r²SCAN predicts that orthorhombic NiGe (-1% uniaxial strain along [001]) has a lattice parameter along the a axis of 5.335 Å, a b lattice parameter of 3.448 Å, a lattice parameter c of 5.750 Å, a theoretical density of 8.246 g/cm³, a mean nearest-neighbour distance of 2.322 Å and a shortest Ni nearest-neighbour distance of 2.322 Å. When NiGe (Pnma) is measured, a = 5.4, b = 3.45, c = 5.85 Å (powder, X-ray diffraction, on the paper's own axes).